According to r²SCAN+rVV10, rhombohedral Bi2Ge3Te6 in R3m, no. 160 has an E_form of -0.11 eV per atom. Measurements on Bi2Ge3Te6 (R-3m) find a formation enthalpy of -266.9 kJ/mol (powder, 298 K, EMF of concentration cells).
At the the study of a defect (r²SCAN+rVV10, against HSE06's band edges) level, S on I's site in Cs2Sn2ICl5 in Amm2 shows a defect formation energy E_f (EF at midgap, most favorable chemical potentials) of 0.09 eV and a ΔHf of the defect at EF = E_VBM + Eg/2 on its energetically preferred site, in its most favorable growth limit of 0.09 eV.
At the evGW0 from r²SCAN level, rhombohedral magnesium indium tantalum oxide Mg2InTaO6 in R3, no. 146 shows an evGW0 direct band gap of 5.91 eV.
According to r²SCAN+rVV10, tetragonal silver indium telluride AgIn5Te8 in P-42m, no. 111 has an atomic volume of 34.9 A^3/atom.
According to r2SCAN meta-GGA, trigonal PmTiSbO6 in P312, no. 149 has a D_calc of 5.78 g/cm³ and an energy above the convex hull of competing phases of 9 meV per atom.
At the HSE06 hybrid DFT level, monoclinic Ag16Sn7MoSe16S8 in Pm, no. 6 shows a calculated Eg of 0.57 eV.
According to r2SCAN meta-GGA, the alpha-Na2IrO3(131) surface has a surface formation energy of 0.95 J m-2.
According to r2SCAN meta-GGA, rhombohedral sodium terbium oxide NaTbO2 in R-3m, no. 166 (remark: 4f moments left out) has a total magnetic moment per atom of 0.00 Bohr magnetons per atom.
According to r2SCAN meta-GGA, AgAu(CN)4 in P2/c has a total magnetic moment per atom of 0.00 Bohr magnetons per atom.
At the r2SCAN meta-GGA level, trigonal intermetallic SrHf15Ti16Al16 in P-3m1, no. 164 shows a total magnetic moment per atom of 0.00 Bohr magnetons per atom.
At the evGW0 from r²SCAN level, orthorhombic BaCdSiSe4 in Ama2, no. 40 shows an evGW0 direct band gap of 3.96 eV.
According to HSE06 hybrid DFT, orthorhombic calcium aluminum arsenide Ca3AlAs3 in Pnma, no. 62 has a calculated Eg (direct) of 1.35 eV.